V7Cr [I4/mmm] by r²SCAN → energy of formation 0.02 eV/atom
Cd3BeSe4 [#215], N substituting for Se by r²SCAN+rVV10, against HSE06's band edges → defect's acceptor level, above the valence-band top 0.26 eV, defect's deepest level, from the nearer band edge 0.26 eV
Cu2ZrTe3 [C2/m] by r²SCAN+rVV10 → volume 24.8 Å³/atom
K2Ba2Te2O9 [#194] by r²SCAN → bulk modulus 67 GPa
HgCdTeS [#160], Na substituting for Hg by a hydrogen-like model (on r²SCAN+rVV10's band mass) (remark: a hydrogen-like estimate) → defect's acceptor level by HSE06, above the valence-band top 0.05 eV, defect's deepest level by HSE06, from the nearer band edge 0.05 eV
Mg3IrO6 [#148] by r²SCAN → net moment 0.00 μB/atom
LiAgCl4 [#15] by the RPA on parting layers (on PBEsol's orbitals, with r²SCAN+D4's spacing and relaxation) → exfoliation energy by the RPA 10.1 meV/Å²
Bi2Mg4O9 [#165] by r²SCAN+rVV10 → density 6.41 g/cm³, energy above competing phases -8 meV/atom, cohesive energy 4.63 eV/atom
LiGd4Pd2Sb [#140] by r²SCAN → shear modulus 24 GPa, Young's modulus 63 GPa
ordered Hf0.4Ti0.6N [#166] by r²SCAN → net moment 0.00 μB/atom
Zr3O [#155] by r²SCAN → shear modulus 67 GPa, Young's modulus 173 GPa
NaBaGe [#63] by LDA → bulk modulus 21 GPa
V32N3 (001) surface [#10] by r²SCAN → surface energy 2.74 J/m2
Ti2Ta3W [#2] by r²SCAN → adsorption energy of H by r2SCAN -1.12 eV, adsorption energy of OH by r2SCAN -2.506 eV, adsorption energy of H less that of OH by r2SCAN 1.39 eV
α-ZnP2 [P43212], (001) surface by r²SCAN → ionization energy 5.16 eV
SrNi2Ga2 (111) surface [#70] by RPBE → adsorption energy of H by RPBE -0.17 eV
P4O8 [C2/c], (001) surface by r²SCAN+rVV10 → surface energy 0.17 J/m2
alpha-zinc phosphide by r²SCAN → volume 18.3 Å³/atom; vs measured: volume = 18.59 Å³/atom (diffraction)
Mg3Ru2O7 [#36] by r²SCAN → computed least direct gap 0.49 eV
CaTi3O7 [#62] by HSE06 → net moment 0.00 μB/atom
BiAlS3 [#40] by the Bethe-Salpeter equation (on r²SCAN's bands) → binding energy of the lowest singlet exciton by the Bethe-Salpeter equation 0.175 eV, height of the first bright exciton above the lowest singlet 18 meV, separation of the lowest singlet from the first that isn't dark 6 meV, total oscillator strength of the first bright exciton 0.26 per nm³, best-polarised oscillator strength of the first bright exciton 0.8 per nm³, height of the lowest singlet exciton above the lowest triplet 165.2 meV
L12 TiPt3 (111) surface by RPBE → adsorption energy of whole H2O in RPBE -0.54 eV
BGO (BGO) by r²SCAN → density 7.06 g/cm³, energy above competing phases -25 meV/atom, cohesive energy 4.49 eV/atom; vs measured: density = 7.1 g/cm³ (single crystal)
Sr2CdTeO6 [Fm-3m] by HSE06 → computed least direct gap 3.37 eV; vs measured: Sr2CdTeO6 (P21/c): band gap = 3.8 eV (powder, diffuse reflectance)